First-principles data

1. HfCoGa5 (P4/mmm, no. 123), (113) surface, spin-paired calculation: DFT (r2SCAN) work function Φ 4.33 eV
2. Ba2LaNi3O7 (Pmmm, no. 47): DFT (r2SCAN) (remark: the magnetic order is undecided) total magnetic moment per atom 0.11 Bohr magnetons per atom
3. ZrV2O6 (Cm, no. 8): hybrid DFT (HSE06) computed band gap 1.94 eV
4. TbNiGa (Pnma): linear response in r2SCAN λep 0.581
5. Y6RhS5 (C2/m, no. 12): DFT (r2SCAN) total magnetic moment per atom 0.00 Bohr magnetons per atom
6. CuCdAlS3 (C222_1, no. 20): DD-r2SCANH with spin-orbit coupling computed band gap 2.74 eV
7. Sn2Sb2Se5 (P-3m1, no. 164): optB86b-vdW ρ 5.96 g/cm³, decomposition energy ΔEd (compound minus competing phases) 2 meV per atom
8. HgTeO4 (P2/c): hybrid DFT (HSE06) (remark: without LO-TO splitting) maximum zone-center phonon frequency (no LO-TO splitting) 804 1/cm
9. RbPtAg (Pc, no. 7): DFT (r2SCAN) cell volume per atom 26.0 Å³ per atom
10. C4N6 (Cmce, no. 64): DFT (r2SCAN) formation energy per atom 0.71 eV per atom
11. wurtzite ZnTe: DFT (r2SCAN) lattice thermal conductivity along the most conductive direction at 300 K (BTE, r2SCAN) 16.20 W/m·K
12. TmTa2N4 (Cmcm, no. 63), (001) surface: DFT (r2SCAN) E_surf 1.92 J m-2
13. K2HgSnTe4 (I-42m, no. 121): HSEsol computed band gap 1.13 eV
14. ZnIn2TeS3 (P2/m, no. 10): AMSET without the carriers' screening of phonons (r2SCAN's bands fitted to HSE06's, with spin-orbit coupling) electron mobility at 600 K (AMSET) 53 cm2/V·s, AMSET power factor at 600 K and optimal electron doping 7.5 μW/(cm K²), Seebeck coefficient calculated with AMSET at 600 K and an electron concentration of 10¹⁹ cm⁻³ -208 uV/K, maximum n-type thermoelectric figure of merit at 600 K for an assumed κL 0.22, AMSET-calculated n-type mobility at 600 K along the axis with the second-highest mobility 49 cm2/V·s, polar optical phonon scattering rate of electrons in the pure crystal at 600 K 111.8 per ps
15. La3Se4 (I-43d, no. 220): DFT (PBEsol) shear modulus 33 GPa, elastic modulus (E) 86 GPa
16. NiRhB (Pnma), (100) surface, no spin: DFT (r2SCAN) E_surf 2.38 J m-2
17. Pr2NiMnO6 (P21/c): derived from displacements and Berry phases for the dielectric response (r2SCAN+U) mean polar phonon frequency 230 1/cm
18. Pb3GeO8 (Immm): r2SCAN, at 300 K with vibrations vibrationally corrected r²SCAN volume at 300 K 12.96 Å³ per atom
19. Hf2AlN MAX phase (P6_3/mmc, no. 194): DFT (r2SCAN) ρ 10.57 g/cm³, decomposition energy ΔEd (compound minus competing phases) 34 meV per atom, cohesive energy of the solid 6.45 eV per atom, DOS at EF 0.32 per eV per atom
20. Y6WO12 (R-3), temperature: 300, mass of: Y, mass: 139.0: Boltzmann equation in PET-MAD, on a structure that the potential relaxed and DFT didn't, with Y's mass set to 139 off-diagonal share of the phonon thermal conductivity at 300 K (BTE, machine-learned force field, mass of one atomic species changed) 14.00 %, proportion of heat-carrying phonon scattering due to 4-phonon interactions at 300 K (Peierls-Boltzmann equation, machine-learning force field, one element assigned a different mass) 6.0 %, phonon MFP at 50% κL accumulation at 300 K from the MLIP-based BTE with the atomic mass of one element modified 23.9 nm, phonon BTE thermal conductivity in the a direction at 300 K from an ML potential with a modified mass for one atomic species 3.10 W/m·K, b-axis lattice thermal conductivity κ_lat at 300 K with mass substitution on one element (machine-learned interatomic potential, phonon BTE) 3.10 W/m·K, c-axis lattice thermal conductivity κl at T = 300 K from Boltzmann transport with a machine-learning force field (MLFF) and a modified mass for one atomic species 5.46 W/m·K
21. Pr3Pt8Ga3 (C2/m, no. 12): isotropic Eliashberg theory in r2SCAN r2SCAN-based critical temperature within the isotropic Migdal–Eliashberg formalism 0.0 K
22. ZrZnAl2 (P4/mmm): isotropic Eliashberg theory in r2SCAN Tc (iso. Eliashberg, r2SCAN, incl. any SOC correction) 0.0 K
23. tungstenite (WS2) (P6_3/mmc, no. 194): r2SCAN+rVV10 cell volume per atom 18.1 Å³ per atom; vs experiment: volume 17.68 Å³/atom (diffraction)
24. Ga5As3Se3 (Pmm2, no. 25), (110) surface: DFT (r2SCAN) E_surf 0.72 J m-2